First-principles data

CdZnAs2 (Pca21), temperature: 600, bands: hse06, doping: 19
functional: Boltzmann transport at a constant relaxation time (r2SCAN's bands fitted to HSE06's, with spin-orbit coupling)
thermopower at n = 10¹⁹ cm⁻³ and T = 600 K within the constant scattering time approximation: -355 μV/K
conductivity effective mass m*c for 10¹⁹ cm⁻³ n-type doping at 600 K: 0.24 m₀
Fermi surface complexity factor at an electron concentration of 10¹⁹ cm⁻³ and 600 K: 5.9
n-type PF_max (600 K, τ = 10 fs): 33.1 μW/(cm K²)
maximum n-type power factor along the best axis at 600 K (τ = 10 fs): 41.1 μW/(cm K²)
peak σS² along the most favorable axis relative to σS² along the least favorable axis at equal n-type doping (600 K): 2.1

MnGeO4 (P2/c)
functional: r²SCAN
atomic volume: 9.1 A^3/atom

Mg6Sn2Sb (P-3m1), (11-21) surface
functional: r²SCAN
surface energy per unit area: 0.47 J/m²

YSc2Al9 (P-3m1)
functional: r²SCAN
minimum over directions of the phonon-limited resistivity ρ at 300 K (r2SCAN, with SOC correction if any): 7.32 uOhm cm

LaAcSb2 (R-3m)
functional: HSE06
theoretical energy gap: 0.00 eV

Sc2ZrCdB4 (P-6m2), (0001) surface plane
functional: r²SCAN
surface energy per unit area: 1.08 J/m²

Hg2GaCl5 (P2/c), (21-2) surface plane
functional: r2SCAN+rVV10
surface energy per unit area: 0.22 J/m²

Cu6ZnAl (Fm-3m)
functional: r²SCAN
atomic volume: 12.0 A^3/atom

ZnSnO2 (Pbca)
functional: HSE06
atomic volume: 16.6 A^3/atom

cuprous sulfide (Cu2S) (Pn-3m)
functional: HSE06
theoretical Eg (direct): 2.60 eV
experiment: Cu2S (monoclinic low chalcocite, P21/c): smallest direct gap 1.28 eV (nanostructure, film, UV-visible reflectance)

Ca6Pd3RhO12 (P-1)
functional: r²SCAN
compression modulus: 115 GPa

RbLiMg5Zn2Te8 (Cm)
functional: HSEsol
theoretical energy gap: 2.64 eV

Mo4N2H (I-4m2)
functional: r²SCAN
atomic volume: 10.5 A^3/atom

NiWSe2Cl2 (P3m1), temperature: 300
functional: Boltzmann equation in r2SCAN+rVV10
remark: without scattering by spins
lattice thermal conductivity (κxx + κyy + κzz)/3 at 300 K (r2SCAN, BTE): 22.92 W/mK
minimum over directions of the lattice thermal conductivity κl at 300 K from r2SCAN Boltzmann transport: 0.53 W/mK
r2SCAN+rVV10 anisotropy ratio (max/min) of the lattice thermal conductivity at 300 K: 63.8

MgSnVO3F3 (P2_1)
functional: r²SCAN
crystallographic density Dx: 4.85 g/cm3
decomposition energy ΔEd (compound minus competing phases): 25 meV atom⁻¹
cohesive energy of the solid: 5.18 eV/atom

Sr3Zr2Ti(BO3)6 (P-1)
functional: r²SCAN
compression modulus: 112 GPa

TlCuCd2Sb2Se2S4 (Pmn2_1)
functional: HSE06
theoretical Eg (direct): 2.63 eV

CeSn7O16 (P21/c)
functional: HSE06
net spin moment: 0.00 μB/atom

InAl2F7 (Pmc2_1)
functional: r²SCAN
crystallographic density Dx: 3.86 g/cm3
decomposition energy ΔEd (compound minus competing phases): 23 meV atom⁻¹
cohesive energy of the solid: 5.01 eV/atom

Sc3GeS2 (Immm)
functional: r²SCAN
atomic volume: 18.8 A^3/atom

GST-124 (GeSb2Te4) (C2/m)
functional: HSE06
theoretical Eg (direct): 0.79 eV

Nb2H3 (Fdd2), spin-orbit: if heavy
functional: anisotropic Eliashberg theory in r2SCAN
superconducting transition temperature from anisotropic Eliashberg theory in r2SCAN, including any correction for spin-orbit coupling: 14.0 K

Li2Pd3B (P4_132)
functional: r²SCAN
net spin moment: 0.00 μB/atom

MgSb2S4 (Pnma)
functional: HSE06
theoretical energy gap: 1.93 eV

SrDyAuSe3 (Pnma)
functional: r2SCAN+rVV10
atomic volume: 24.9 A^3/atom

BeMnO3 (R-3c)
functional: HSE06
theoretical energy gap: 2.52 eV

YBeSi (P6_3/mmc)
functional: GGA-PBEsol
phonon-limited electrical resistivity at 300 K in the lowest-resistivity direction: 13.96 uOhm cm
ratio of the largest to the smallest principal resistivity: 1.33
phonon-limited electrical resistivity at 77 K from the Ziman formula: 1.25 uOhm cm
phonon-limited TCR at 300 K: 0.423 % per K
Drude scattering time τ at 300 K: 15.8 fs
ħω_p (PBEsol): 4.51 eV

La2AlBr3 (P-3m1)
functional: r²SCAN
bandwidth of hyperbolic dispersion: 0.02 eV
chroma √(a*² + b*²): 21
L*: 56
colour coordinate a*: 11
b* color value (+ yellow, − blue): 18
minimum plasma frequency over polarization directions: 0.01 eV

KBiTiVO6 (Pma2)
functional: r2SCAN, at 0 K, by one route
spontaneous polarization: 128.9 μC/cm²

ThAu2Sn (Fm-3m), (110) surface plane
functional: r²SCAN
surface energy per unit area: 0.92 J/m²

Fe8Co3Ni (P-3m1), (01-11) surface
functional: r²SCAN
surface energy per unit area: 2.61 J/m²

SrAuAl4 (Cmcm), (131) surface plane
functional: r²SCAN
workfunction: 3.58 eV